At the DFT-LDA level, cubic Mg2 Pb1 (Fm-3m) shows a G$_{VRH}$ of 26.05 GPa, a Young's modulus (Voigt–Reuss–Hill average) of 64.84 GPa, a C$_{11}$ of 72.43 GPa, a C$_{12}$ of 27.31 GPa, a C$_{44}$ of 28.67 GPa and a ν$_H$ of 0.245. Experimentally, it has a shear modulus of 28.4 GPa (Voigt average from measured stiffnesses), a Young's modulus of 68.2 GPa, a C11 of 71.7 GPa, a C12 of 22.1 GPa, a C44 of 30.9 GPa and a Poisson's ratio of 0.21.

According to r2SCAN meta-GGA, cubic perovskite caesium cadmium fluoride (Pm-3m) has a G$_{VRH}$ of 28.58 GPa, a Young's modulus (Voigt–Reuss–Hill average) of 74.90 GPa, a C$_{11}$ of 118.5 GPa, a C$_{12}$ of 39.37 GPa and a C$_{44}$ of 22.94 GPa. In experiments on CsCdF3 (Pm-3m), the shear modulus is 28.04 GPa (perovskite (cubic), 298 K, Hill average from single-crystal constants, ultrasonic pulse), the C11 is 107.8 GPa (elastic wave velocities), the C12 is 40.5 GPa (elastic wave velocities) and the C44 is 25 GPa (elastic wave velocities).